First-principles data

Task: estimate the HSE12s+SOC result for SrLi4Ge3 (space group P4/mmm, no. 123).
Answer: atomic volume 21 A^3/atom

Q: What does GFN1-xTB (tight binding) give for wurtzite indium arsenide (+2% axial strain in the [0001] direction)?
A: The atomic volume is 28 A^3/atom.
In experiments on unstrained InAs (F-43m), the volume is 27.79 Å³/atom (diffraction).

Task: estimate the HSE12s result for HfFe2Pd9 (space group P4/mmm, no. 123) (under biaxial strain of -1% in the (110) plane).
Answer: net magnetization 0.8 μ_B/atom

Q: What does MACE-MPA-0 (machine-learned potential) give for Sn5Se6 (space group C2/m, no. 12)?
A: The formation energy per atom is -0.4 eV/atom.

Q: What does SCAN give for AuSbAs (space group P2_13, no. 198)?
A: The DOS near E_F (about ±0.4 eV) is 0.387 states/eV per atom.

Q: What does PBEsol give for CdZnS2 (space group P3m1) (+2% biaxial strain in the (0001) plane, other dimensions held)?
A: The CBM effective mass is 0.14 m_0.

Q: What does PBE0 give for Ba2SrTi3O9 (space group Cm)?
A: The computed lowest direct bandgap is 4.496 eV.

Q: What does r²SCAN+rVV10 give for C11H8BrN3O (space group P-1, no. 2) (at 2 GPa)?
A: The computed lowest direct bandgap is 2.373 eV.